Computed values

dibismuth triselenide in P2$_1$/m / revTPSS / computed band gap: 1.05 eV; vs experiment: Bi2Se3 (layered, ambient-pressure phase, R-3m): band gap 0.16 eV (optical)
Al$_2$InZnSr in Imm2, lattice fixed to that of SrZnInGa$_2$ / r2SCAN / mean distance to the nearest neighbour: 2.745 Å / mean distance from the Al site to its first shell of neighbours: 2.714 Å
Ga$_3$Sc$_2$La in P4/mmm / WC / density of states within about 0.4 eV of the Fermi level: 0.622 states/eV per atom
CaCdBr2 in R-3m / LDA / bulk modulus: 14 GPa
MoNb$_3$ in P4/mmm / PBEsol / volume: 16.8 Å³/atom
AuLi$_5$O$_4$ in C2/m / r2SCAN / lattice constant a: 4.690 Å / lattice constant b: 9.443 Å / lattice constant c: 4.686 Å / density: 4.846 g/cm³ / mean distance to the nearest neighbour: 1.951 Å / β of the conventional cell: 102.5 °
Zn$_5$LaP in P4/mmm / PBEsol / lowest optical phonon at the zone centre (negative if imaginary): -106.8 cm⁻¹
MgCdZnO3 in P3m1, -0.5% biaxial strain in the (0001) plane / PET-MAD-S 1.6 (machine-learned potential) / energy relative to the unstrained cell: 0.393 meV/atom / mean in-plane stress, positive in tension: -0.968 GPa
NbNi4 in I4/m / optB86b-vdW (remark: doubtful: it includes the strain energy of another functional's geometry) / formation energy: -0.23 eV/atom
RuWTaTi in P4mm / r2SCAN / lattice constant a: 3.148 Å / lattice constant c: 6.348 Å / density: 13.56 g/cm³ / mean distance to the nearest neighbour: 2.723 Å
Hg$_5$CdS$_2$Se$_4$ in P1 / PBEsol / lowest optical phonon at the zone centre (negative if imaginary): 21.75 cm⁻¹
Sc3PdC in I4/mcm / HSE06 (remark: doubtful: it includes the strain energy of another functional's geometry) / formation energy: -0.75 eV/atom
In3Al2As2Sb3 in Imm2 / PBEsol / lowest optical phonon at the zone centre (negative if imaginary): 34.66 cm⁻¹ / mean lattice thermal conductivity at 300 K: 8.765 W/(m K) / mean lattice thermal conductivity at 300 K with a single isotope of each element: 8.808 W/(m K)
In4TeSe2S in Cm / HSE06+D3(BJ) / volume: 28.9 Å³/atom
Zn$_5$Hg$_2$S$_5$Te$_2$ in R3m / Stillinger-Weber (force field) / volume: 23.8 Å³/atom
Pd$_2$VTiSi$_4$ in P4/mmm / r2SCAN / lowest optical phonon at the zone centre (negative if imaginary): 77.66 cm⁻¹
BaMoO4 in I41/amd / r2SCAN / transverse speed of sound in a polycrystal: 1.724 km/s / elastic Debye temperature: 217.2 K; vs experiment: BaMoO4 (I41/a): Debye temperature 295 K (calorimetric, relaxation calorimetry at very low temperatures)
AuLaAs in P3m1 / MS-B86bl / volume: 23.6 Å³/atom
ordered Cd$_{0.25}$Hg$_{0.25}$Zn$_{0.5}$S in I$\bar{4}$2m / PBEsol / hole mass (harmonic mean over directions): 0.252 m_e / shear modulus (Hill average): 23.84 GPa / Young's modulus (Hill average): 64.15 GPa / elastic constant C11: 86.31 GPa / elastic constant C12: 58.64 GPa
Mg3Sb2 in P-3m1 / PET-OMat-S (machine-learned potential) / volume: 26.5 Å³/atom; vs experiment: volume 26.18 Å³/atom (diffraction)
InPtY$_2$ in P4/mmm / HSE06 / density of states within about 0.2 eV of the Fermi level: 0.458 states/eV per atom
Ta2Zr3 in Fmmm, on the lattice of Ta2Nb3 / HSE06 / computed band gap: 0.00 eV
CuAgBi in P63mc, on the lattice of CuInBi / PET-OMAD-S (machine-learned potential) / lowest optical phonon at the zone centre (negative if imaginary): 17.27 cm⁻¹
VMoO2 in R-3m / r2SCAN (remark: without LO-TO splitting) / highest zone-center phonon frequency: 622 cm-1